{"compound": "Ga2SbP", "space_group": "I-42d", "method": "HSE06", "computed smallest valence-to-conduction band separation at the same k-point [eV]": 1.71}
{"compound": "Al4 C2 S1 Se1", "space_group": "I-4, tetragonal", "method": "HSE06", "computed smallest valence-to-conduction band separation at the same k-point [eV]": 2.28}
{"compound": "La1 Nd3 O6", "space_group": "R-3, rhombohedral", "method": "HSE06", "remark": "4f levels left out", "computed smallest valence-to-conduction band separation at the same k-point [eV]": 5.02}
{"compound": "A-type scandium oxide", "method": "HSE06", "computed smallest valence-to-conduction band separation at the same k-point [eV]": 5.64, "lab value": "Sc2O3 (Ia-3): band gap 5.9 eV (single crystal)"}
{"compound": "Mn2GeS4", "space_group": "Pnma", "method": "HSE06", "computed smallest valence-to-conduction band separation at the same k-point [eV]": 2.20}
{"compound": "ZrSnO4", "space_group": "Cmmm", "method": "HSE06", "computed smallest valence-to-conduction band separation at the same k-point [eV]": 3.89}
{"compound": "Li3 Tb1 Te3", "space_group": "R-3, rhombohedral", "method": "HSE06", "remark": "4f levels left out", "computed smallest valence-to-conduction band separation at the same k-point [eV]": 2.95, "computed energy gap including spin-orbit interaction [eV]": 2.23}
{"compound": "Ca1 Mg1 Te2", "space_group": "R-3m, rhombohedral", "method": "r²SCANh", "computed smallest valence-to-conduction band separation at the same k-point [eV]": 3.58, "crystallographic density Dx [g/cm3]": 4.54, "energy relative to the most stable decomposition products [meV atom⁻¹]": 53}
{"compound": "Ba1 Cu2 O8 V2", "space_group": "I-42d, tetragonal", "method": "r²SCAN+U", "computed smallest valence-to-conduction band separation at the same k-point [eV]": 2.19}
{"compound": "O1 Sc2 Te2", "space_group": "C2/m, monoclinic", "method": "HSE06", "computed smallest valence-to-conduction band separation at the same k-point [eV]": 1.64}
{"compound": "CON6 (carbonyl diazide)", "space_group": "Pnma, orthorhombic", "method": "HSE06", "computed smallest valence-to-conduction band separation at the same k-point [eV]": 4.94}
{"compound": "MgB12C2", "space_group": "Imma", "method": "r²SCANh", "computed smallest valence-to-conduction band separation at the same k-point [eV]": 3.16, "crystallographic density Dx [g/cm3]": 2.73, "energy relative to the most stable decomposition products [meV atom⁻¹]": -39}
{"compound": "In2 O7 V2", "space_group": "Cm, monoclinic", "method": "HSE06", "computed smallest valence-to-conduction band separation at the same k-point [eV]": 2.52, "crystallographic density Dx [g/cm3]": 5.05, "energy relative to the most stable decomposition products [meV atom⁻¹]": 17}
{"compound": "B2 Na3 O6 Sc1", "space_group": "P21/c, monoclinic", "method": "HSE06", "computed smallest valence-to-conduction band separation at the same k-point [eV]": 5.56}
{"compound": "Br2 Ge1 I2", "space_group": "C2/c, monoclinic", "method": "HSE06", "computed smallest valence-to-conduction band separation at the same k-point [eV]": 3.27, "computed energy gap including spin-orbit interaction [eV]": 3.00}
{"compound": "Bi3 O7 V1", "space_group": "P-1, triclinic", "method": "HSE06", "computed smallest valence-to-conduction band separation at the same k-point [eV]": 3.84, "computed energy gap including spin-orbit interaction [eV]": 3.62}
{"compound": "Ba2 La2 Mg1 O8 Ti1", "space_group": "Cmmm, orthorhombic", "method": "HSE06", "computed smallest valence-to-conduction band separation at the same k-point [eV]": 4.45, "computed energy gap including spin-orbit interaction [eV]": 4.33, "crystallographic density Dx [g/cm3]": 6.20, "energy relative to the most stable decomposition products [meV atom⁻¹]": 50}
{"compound": "Ba1 S4 Sn3", "space_group": "Pm, monoclinic", "method": "HSE06", "computed smallest valence-to-conduction band separation at the same k-point [eV]": 1.31}
{"compound": "Ba1 K2 O7 Ta2", "space_group": "I4/mmm, tetragonal", "method": "HSE06", "computed smallest valence-to-conduction band separation at the same k-point [eV]": 3.93}
{"compound": "F7 K1 Sc2", "space_group": "Cmmm, orthorhombic", "method": "HSE06", "computed smallest valence-to-conduction band separation at the same k-point [eV]": 8.43}
{"compound": "Ge1 O6 Si2", "space_group": "C2, monoclinic", "method": "HSE06", "computed smallest valence-to-conduction band separation at the same k-point [eV]": 6.98}
{"compound": "Ca(OH)2 (calcium hydroxide)", "space_group": "P21/c, monoclinic", "method": "HSE06", "computed smallest valence-to-conduction band separation at the same k-point [eV]": 6.39}
{"compound": "As1 Mg1 P1 Si1", "space_group": "Cc, monoclinic", "method": "HSE06", "computed smallest valence-to-conduction band separation at the same k-point [eV]": 1.83}
{"compound": "monoclinic sodium antimony disulfide", "space_group": "C2/c, monoclinic", "method": "HSE06", "computed smallest valence-to-conduction band separation at the same k-point [eV]": 1.59, "lab value": "NaSbS2 (alloy, Fm-3m): smallest direct gap 2.0 eV (film, optical absorption)"}